First-principles data

PtPdNi2 in Cm (spins ferromagnetic) was studied in LAK, where its theoretical band gap equals 0.00 eV.
Within PET-OMat-S (machine-learned potential), Ge2FeTaO6 in P4/mmm (remark: without LO-TO splitting) is found to have a highest-frequency Γ mode without LO–TO splitting of 752 cm⁻¹.
RhAg3Sn4 in P2/m was studied in PET-OMAD-S (machine-learned potential), where its lowest Γ-point phonon frequency excluding acoustic modes (imaginary reported as negative) equals 36.83 cm⁻¹.
GaPN2 in P-62m was studied in r2SCAN+rVV10, where its mean atomic volume equals 11.8 Å³/atom.
Nb2TiWO8 in Cm (+1.5% uniaxial strain along [001]) was studied in r2SCAN meta-GGA, where its maximum distance from Ti to its first-shell neighbors equals 2.274 angstrom and its avg. transverse strain ε_T equals -0.234 %.
Within PET-OMat-S (machine-learned potential), HgP4 in P41212 is found to have a formation energy of 0.09 eV/atom.
Within MACE-MPA-0 (machine-learned potential), Fe3Pd in C2/m (remark: without LO-TO splitting) is found to have a highest-frequency Γ mode without LO–TO splitting of 208 cm⁻¹.
Within PET-OMAD-S (machine-learned potential), Pb4C3Ge in P-4m2 is found to have a formation energy of 1.26 eV/atom.
mullite-type Bi2Ga2Al2O9 was studied in mBJ, where its theoretical band gap equals 3.86 eV.
Nb2CN in Imm2 (+1.5% biaxial strain in the (001) plane) was studied in DFT (PBE), where its mean atomic volume equals 11.5 Å³/atom.
FeSeS in Pmn2_1 (+2.4% biaxial strain in the (100) plane) was studied in DFT (PBE), where its mean atomic volume equals 15.8 Å³/atom.
RuSe2 in Pnnm (-0.8% uniaxial strain along [010]) was studied in DFT (PBEsol), where its cell parameter a equals 4.855 angstrom, its cell length b equals 5.890 angstrom, its lattice parameter c equals 3.753 angstrom, its mass per unit volume equals 8.015 g cm⁻³, its average nearest-neighbor distance equals 2.429 angstrom and its shortest bond length from Ru to its first coordination sphere equals 2.429 angstrom. In experiments on unstrained RuSe2 (pyrite, Pa-3), the density is 8.25 g/cm³.
Within PET-OMat-S (machine-learned potential), ordered NiGe0.5Si0.5 in Pmm2 (+1.6% uniaxial strain along [100]) is found to have a mean atomic volume of 12.4 Å³/atom.
Within DFT (PBE), Mg2TiGeO6 in R3 (-0.8% biaxial strain in the (0001) plane) is found to have a relative change in the (0001) interplanar spacing of 0.501 %.
CoAuCu2Sn4 in P3m1 was studied in SevenNet-l3i5 (machine-learned potential), where its formation energy equals -0.06 eV/atom.
Within GW (G0W0 from LDA), MgSiN2 in P3m1 is found to have a theoretical band gap of 2.93 eV. In experiments on MgSiN2 (wurtzite-type superstructure, orthorhombic, Pna21), the band gap is 5.6 eV (powder, X-ray absorption and emission spectroscopy).
GaAl5As6 in P3m1 was studied in revPBE, where its theoretical band gap equals 1.25 eV.
Within PBE+D3(BJ), trigonal Te in P3_121 (-1.6% biaxial strain in the (0001) plane) is found to have a cell parameter a of 4.229 angstrom, a lattice parameter c of 6.028 angstrom, a mass per unit volume of 6.809 g cm⁻³, an average nearest-neighbor distance of 2.914 angstrom, a shortest bond length from Te to its first coordination sphere of 2.914 angstrom and a maximum distance from Te to its first-shell neighbors of 2.914 angstrom. In experiments on unstrained Te (A8, P3121), the density is 6.23 g/cm³ (X-ray). In experiments on unstrained Te (hexagonal, P3121), a = 4.457, c = 5.927 Å.
Ba2SrSn3O9 in P4/mmm (on the lattice of Ba2SrTi3O9) was studied in r2SCAN meta-GGA, where its average nearest-neighbor distance equals 2.143 angstrom and its ⟨d⟩ from the Sn site to its 6 NNs equals 1.985 angstrom.
Within DFT-LDA, Ti3Se2Te4 in P3m1 is found to have a mean density of states in a window of roughly ±0.2 eV centred on E_F of 0.454 states/eV per atom.
Within PBE+D3, β-Sb2Te3 in C2/m is found to have a mean atomic volume of 33.1 Å³/atom. Experiment gives Sb2Te3 (R-3m) a volume of 31.24 Å³/atom (diffraction).
KLaSn2O6 in Pmm2 was studied in DFT (PBE) (remark: doubtful), where its hole eff. mass (directional harmonic avg.) equals 2.034 mₑ.
Within PET-OMat-S (machine-learned potential), monoclinic LiYO2 in P21/c (-2.4% biaxial strain in the (001) plane) is found to have a mean atomic volume of 12.8 Å³/atom. As measured, unstrained LiYO2 (P21/c) has a volume of 12.87 Å³/atom (diffraction).
AgSn in P4/mmm was studied in PBE+D3(BJ), where its mean atomic volume equals 21.3 Å³/atom.
Within MACE-MPA-0 (machine-learned potential), Fe2PtNi in Cmmm (-2% biaxial strain in the (010) plane) is found to have an elastic strain energy of 7.563 meV atom⁻¹ and an average in-plane stress (tensile positive) of -4.982 GPa.
Within DFT (PBEsol), In2Ga4AlAs7 in Imm2 is found to have a formation energy of -0.28 eV/atom.
AlB2N3 in Cmc21 was studied in MACE-MPA-0 (machine-learned potential), where its mean atomic volume equals 7.4 Å³/atom.
GaAl3N4 in P-43m (+2% biaxial strain in the (001) plane, other dimensions held) was studied in DFT (PBE), where its lowest Γ-point phonon frequency excluding acoustic modes (imaginary reported as negative) equals 236.7 cm⁻¹ and its mean high-frequency relative permittivity equals 5.037.
Sr3CrMnO7 in Aea2 was studied in PBE+U, where its cell parameter a equals 5.478 angstrom, its cell length b equals 5.478 angstrom and its lattice parameter c equals 20.22 angstrom.
Within r2SCAN+D3(BJ), K2Hg3Si2S8 in C2 (on the lattice of K2Hg3Ge2S8) is found to have an electron effective mass m* of 0.44 mₑ.
ZnGeN2 in P3m1 was studied in PET-OMat-S (machine-learned potential), where its lowest Γ-point phonon frequency excluding acoustic modes (imaginary reported as negative) equals 122.0 cm⁻¹.
Within PET-OMAD-S (machine-learned potential), SnHfSi2O8 in Imm2 (+1.6% biaxial strain in the (001) plane, other dimensions held) is found to have an elastic strain energy of 6.627 meV atom⁻¹ and an average in-plane stress (tensile positive) of 6.281 GPa.